First-principles data

tetragonal Cu2GaAlTe4 [I-4] was studied in r²SCAN (remark: doubtful), where its mean electronic relative permittivity equals 10.04, its mean lattice thermal conductivity at 300 K equals 11.26 W/(m K), its lattice thermal conductivity across the c axis at 300 K equals 11.15 W/(m K), its lattice thermal conductivity along the c axis at 300 K equals 11.47 W/(m K), its mean lattice thermal conductivity at 300 K with a single isotope of each element equals 11.51 W/(m K) and its long-wavelength refractive index (mean over directions) equals 3.169.
rhombohedral LiIrSe2 [R-3m] was studied in GGA-PBEsol (remark: doubtful), where its mean electronic relative permittivity equals 14.17 and its long-wavelength refractive index (mean over directions) equals 3.765.
Within GGA-PBEsol, tetragonal NbN [I41md] (+2.4% biaxial strain in the (001) plane) (remark: doubtful) is found to have a mean electronic relative permittivity of 28.72 and a long-wavelength refractive index (mean over directions) of 5.359.
Within GGA-PBEsol, orthorhombic Cs3Rb3Zn2HgTe3 [Imm2] is found to have a mean electronic relative permittivity of 6.724 and a long-wavelength refractive index (mean over directions) of 2.593.
orthorhombic Rb2MgI3Cl [Immm] was studied in EV93, where its mean electronic relative permittivity equals 3.034 and its long-wavelength refractive index (mean over directions) equals 1.742.
Within SG4, orthorhombic KGaH2 [Cmcm] (remark: doubtful) is found to have a mean electronic relative permittivity of 6.474 and a long-wavelength refractive index (mean over directions) of 2.545.
Within AM05, cubic Rb2CaZnF6 [Fm-3m] is found to have a mean electronic relative permittivity of 2.305, a long-wavelength refractive index (mean over directions) of 1.518 and a birefringence (extraordinary less ordinary index) of 0.000.
Within GGA-PBEsol, monoclinic NaLi3Sr2S4 [Cm] is found to have a mean electronic relative permittivity of 4.300 and a long-wavelength refractive index (mean over directions) of 2.074.
rhombohedral SrAlInSnO6 [R3] (+1% biaxial strain in the (11-20) plane) was studied in r²SCAN+D3(BJ), where its mean electronic relative permittivity equals 3.197 and its long-wavelength refractive index (mean over directions) equals 1.788.
Within r²SCAN, monoclinic CsRbTl2Hg2S4 [P2] is found to have a mean electronic relative permittivity of 4.593 and a long-wavelength refractive index (mean over directions) of 2.143.
triclinic ZnCdSi2P3As [P1] was studied in r²SCAN+D4, where its mean electronic relative permittivity equals 10.01 and its long-wavelength refractive index (mean over directions) equals 3.164.
monoclinic Rb2ZrClI3Br2 [Cm] (+3% uniaxial strain along [001], other dimensions held) was studied in r²SCAN+D3(BJ), where its mean electronic relative permittivity equals 3.355 and its long-wavelength refractive index (mean over directions) equals 1.832.
trigonal Ga4P3As [P3m1] was studied in r²SCAN+D4, where its mean electronic relative permittivity equals 9.586 and its long-wavelength refractive index (mean over directions) equals 3.096.
Within GGA-PBEsol, CaTa2O6 [P4/mmm] is found to have a mean electronic relative permittivity of 5.164, a long-wavelength refractive index (mean over directions) of 2.272 and a birefringence (extraordinary less ordinary index) of -0.002.
monoclinic CaPbCdO2I2 [Cm] was studied in r²SCAN, where its mean electronic relative permittivity equals 4.970 and its long-wavelength refractive index (mean over directions) equals 2.229.
cubic HgZn3Te4 [P-43m] was studied in r²SCAN (remark: doubtful: two programs disagree under PBEsol), where its mean electronic relative permittivity equals 8.971 and its long-wavelength refractive index (mean over directions) equals 2.995.
rhombohedral InGa2AlP4 [R3m] was studied in GGA-PBEsol (remark: doubtful), where its mean electronic relative permittivity equals 10.18 and its long-wavelength refractive index (mean over directions) equals 3.190.
tetragonal Na2TlNbO4 [I-42m] (-1% biaxial strain in the (001) plane) was studied in GGA-PBEsol, where its mean electronic relative permittivity equals 3.921, its long-wavelength refractive index (mean over directions) equals 1.980 and its birefringence (extraordinary less ordinary index) equals -0.043.
Within GGA-PBEsol, orthorhombic BaAlGaSe4 [Ama2] is found to have a mean electronic relative permittivity of 5.889 and a long-wavelength refractive index (mean over directions) of 2.427.
YAlO3 [P63cm] was studied in r²SCAN, where its mean electronic relative permittivity equals 3.537, its long-wavelength refractive index (mean over directions) equals 1.881 and its birefringence (extraordinary less ordinary index) equals -0.043. As measured, YAlO3 (Pnma) has a refractive index of 1.95 and a size of the birefringence of 0.017 (single crystal, at 589 nm). As measured, YAlO3 (orthorhombic distorted perovskite (Pbnm), Pnma) has an electronic permittivity of 3.677 (single crystal, along a, 300 K, spectroscopic ellipsometry).
monoclinic Li3AgGe2O6 [P21] was studied in GGA-PBEsol, where its mean electronic relative permittivity equals 3.674 and its long-wavelength refractive index (mean over directions) equals 1.917.
Hf2GePtS8 [C2/m] was studied in GGA-PBEsol (remark: doubtful), where its mean electronic relative permittivity equals 11.09 and its long-wavelength refractive index (mean over directions) equals 3.331.
Li2YScS4 [P2/m] was studied in GGA-PBEsol, where its mean electronic relative permittivity equals 6.677 and its long-wavelength refractive index (mean over directions) equals 2.584.
monoclinic Si3GeO8 [Cc] was studied in GGA-PBEsol, where its mean electronic relative permittivity equals 2.788 and its long-wavelength refractive index (mean over directions) equals 1.670.
Within GGA-PBEsol, monoclinic Pb2CdS2Se [Cm] (remark: doubtful) is found to have a mean electronic relative permittivity of 14.10 and a long-wavelength refractive index (mean over directions) of 3.755.
Within GGA-PBEsol, monoclinic Mg2Sb3As [C2] (remark: doubtful) is found to have a mean electronic relative permittivity of 17.75 and a long-wavelength refractive index (mean over directions) of 4.213.
orthorhombic MgCd3Se2Te2 [Amm2] was studied in HLE16, where its mean electronic relative permittivity equals 5.183 and its long-wavelength refractive index (mean over directions) equals 2.276.
trigonal Ca4Zn4S5Se3 [P3m1] was studied in GGA-PBEsol (remark: doubtful), where its mean electronic relative permittivity equals 5.271 and its long-wavelength refractive index (mean over directions) equals 2.296.
triclinic Ba4SiGe3O12 [P1] was studied in r²SCAN, where its mean electronic relative permittivity equals 3.014 and its long-wavelength refractive index (mean over directions) equals 1.736.
K2In2SiGe3O12 [P1] was studied in r²SCAN, where its mean electronic relative permittivity equals 3.185 and its long-wavelength refractive index (mean over directions) equals 1.785.
Within r²SCAN+D3(BJ)-ATM, Li3Ti3Ir3Sn2Si [Imm2] is found to have a mean electronic relative permittivity of 17.45 and a long-wavelength refractive index (mean over directions) of 4.177.
orthorhombic Sr2MgSb2 [Cmc21] was studied in AK13, where its mean electronic relative permittivity equals 7.265 and its long-wavelength refractive index (mean over directions) equals 2.695.